Q: What does HSE03 give for monoclinic ZrTiS3Se [Cm]?
A: The calculated direct gap E_g,dir is 0.835 eV.

Q: What does DFT-HSE06 give for trigonal BiPbCsCl6 [P312]?
A: The calculated direct gap E_g,dir is 4.455 eV.

Task: estimate the DFT-HSE06 result for tetragonal CdAg2GeS4 [I-42m] (uniaxial strain ∥ [100]: +1%).
Answer: calculated direct gap E_g,dir 1.637 eV, strain energy per atom 0.237 meV atom⁻¹ and axial stress under uniaxial loading (tensile positive) 0.328 GPa
In experiments on unstrained CdAg2GeS4 (orthorhombic, Pna2_1, Pna21), the band gap is 2.32 eV.

Task: estimate the AM05 result for Ag2ZnSiS4 [Pc] (+3% biaxial strain in the (010) plane).
Answer: calculated direct gap E_g,dir 1.699 eV
When unstrained Ag2ZnSiS4 (Pc) is measured, the optical gap is 3.28 eV (at an unstated temperature, by diffuse reflectance spectroscopy).

Task: estimate the vdW-DF3-opt2 result for monoclinic CdAu2GeSe2Te2 [C2].
Answer: calculated direct gap E_g,dir 0.335 eV

Q: What does DFT-HSE06 give for TeO2 [C2]?
A: The calculated direct gap E_g,dir is 4.346 eV.
In experiments on TeO2 (alpha-TeO2 (paratellurite), P41212), the smallest direct gap is 3.79 eV (powder, diffuse reflectance spectroscopy).

Q: What does SCAN+rVV10 give for tetragonal ZrLi4S4 [I-42m]?
A: The calculated direct gap E_g,dir is 3.644 eV.

Task: estimate the DFT-PBEsol result for cubic ordered Mg0.75Zn0.25O [Pm-3m] (under an applied pressure of 20 GPa).
Answer: calculated direct gap E_g,dir 4.257 eV

Task: estimate the AM05 result for rhombohedral ordered K2Se0.5Te0.5 [R-3m].
Answer: calculated direct gap E_g,dir 2.105 eV

Q: What does DD-PBE0 give for trigonal Ba3SeTe2 [P-3m1] (using the Pb3SeTe2 cell parameters)?
A: The calculated direct gap E_g,dir is 1.997 eV.

Task: estimate the r2SCANh result for cubic aluminum nitride [Fm-3m] (under an applied pressure of 20 GPa).
Answer: calculated direct gap E_g,dir 8.402 eV
In experiments on AlN (F-43m), the smallest direct gap is 5.93 eV (film, spectroscopic ellipsometry).

Q: What does WC give for triclinic ZnAgKSeS [P-1]?
A: The calculated direct gap E_g,dir is 1.596 eV.